First-principles data

* monoclinic Pd₂Au₃Cu (space group C2/m), Cd atom occupying a Pd lattice site (Cd_Pd) (site 1 of 3), substitution level 1/12: r²SCAN ΔE_sub -0.73 eV
* tetragonal Ni₉Si₂Sb (space group P4/mmm): HISS DOS within ~0.4 eV of EF 0.263 states/eV per atom, arithmetic mean of the Voigt and Reuss shear moduli 104.6 GPa, Young's modulus (Voigt–Reuss–Hill average) 272.6 GPa, elastic tensor component C11 346.0 GPa, elastic tensor component C12 166.9 GPa, elastic tensor component C13 179.3 GPa
* cinnabar-type HgSe (space group P3221), Mn substituting for Hg, 1 in 12: rVV10 total spin moment ms of the cell 5 μ_B, largest single-site spin moment (m_max) 4.229 μ_B
* rhombohedral PbSnSSe (space group R3m), neutral S-site vacancy (V_S) (next to 6 Pb), 32-atom cell, chemical potentials of the pure elements: HSE (remark: doubtful: it includes the strain energy of another functional's geometry) formation energy E_f 1.95 eV
* Na2HgF4 (space group C2/m), (001) surface, 5.1 Å film: HSE γ_surf 0.24 J/m^2
* Ga8P3As4Sb (space group Pm), neutral P-on-As antisite (site 3 of 4), 32-atom cell, from the pure elements: GGA-PBEsol formation energy E_f -0.15 eV
* tetragonal K₂AuBr₄ (space group P4/mmm), Ca atom occupying a K lattice site (Ca_K), substitution level 1/8: HSE DOS within ~0.4 eV of EF 0.249 states/eV per atom
* BaLa2MnS5 (space group I4/mcm), Lu substituting for La, 1 in 8: GGA-PBEsol (remark: not the ground state) lattice parameter a 7.843 Å, length of lattice vector c 13.47 Å, average bond length at the dopant site (8 nearest neighbors) 2.876 Å, ΔV/V (per-atom volumes) -1.299 %
* orthorhombic LaYAuSi₃ (space group Fmmm), Cu atom occupying an Au lattice site (Cu_Au), substitution level 1/4: vdW-DF-C09 (remark: doubtful: it includes the strain energy of another functional's geometry) ΔE_sub 0.41 eV
* monoclinic InGa₂BAs₄(010) (space group Cm), 7.8 Å slab: HSE03 calculated band gap 1.29 eV
* tetragonal Cd₅Se₄Te(100) (space group I4̄), 19.5 Å slab: HSE γ_surf 0.59 J/m^2
* rhombohedral Fe₃Co₄ (space group R3̄m), Cu atom occupying a Co lattice site (Cu_Co) (site 2 of 2), substitution level 1/16: HSE DOS within ~0.4 eV of EF 0.255 states/eV per atom, spin polarization around the Fermi energy -19.98 %, total spin moment ms of the cell 65.03 μ_B, largest single-site spin moment (m_max) 3.312 μ_B
* trigonal MgCO₃ (space group P321), neutral Mg-site vacancy (V_Mg) (site 1 of 2), 45-atom cell, chemical potentials of the pure elements: MACE-MPA-0 (machine-learned potential) formation energy E_f 7.24 eV
* hexagonal La₃TiBi₅ (space group P6₃/mcm): r²SCAN lattice parameter a 9.802 Å, length of lattice vector c 6.516 Å [measured: a = 9.699, c = 6.465 Å (293 K, diffraction)]
* rhombohedral Sn₄GeTe₅(112̄0) (space group R3̄m), 6.6 Å slab: HISS (remark: doubtful: the cells may differ in a second way, such as a distortion that only some of them made, so their differences needn't come from the stated change) calculated Eg (direct) 0.449 eV
* triclinic InSeO₃F (space group P1̄): HSE calculated Eg (direct) 5.285 eV